Simulation summary

Ca₂AuBi [Immm] by HISS (remark: doubtful: the k-points may have missed a band edge, or a crossing of bands) → calculated energy gap 0.00 eV
CaRhAs [P6̄m2] by r²SCAN → calculated energy gap 0.00 eV
YLuO₃ [Pnma], (001) plane strained biaxially by +4.5% by v2-sregTM → calculated energy gap 4.01 eV
Na2TaBiO6 [R3], +1.6% biaxial strain in the (0001) plane by r²SCAN → calculated energy gap 1.60 eV
MgZn₂SSe₂ [Immm] by DD-RSH-CAM+SOC → calculated energy gap 1.15 eV
Pt5Au [P4/mmm], +2.4% biaxial strain in the (001) plane by r²SCAN+SOC → calculated energy gap 0.00 eV
Zn₂HgAsI₃ [Pm] by r²SCAN → calculated energy gap 1.22 eV
Cs2Co4Se3S [Amm2] by HSE06 → calculated energy gap 0.00 eV
Sr₂LaTaO₆ [R3̄] by r²SCAN → calculated energy gap 4.21 eV
YRu₂SiP [I4mm] by r²SCAN+rVV10 → calculated energy gap 0.00 eV
Ti₃Si [Pm3̄n] by GW (G₀W₀@PBE) → calculated energy gap 0.00 eV
cubic antiperovskite Ca₃GeO, under uniaxial strain of +1.5% in the [001] direction, other dimensions fixed by BEEF-vdW → calculated energy gap 0.00 eV [measured: unstrained Ca3GeO (Imma): band gap 0.8 eV (powder, diffuse reflectance)]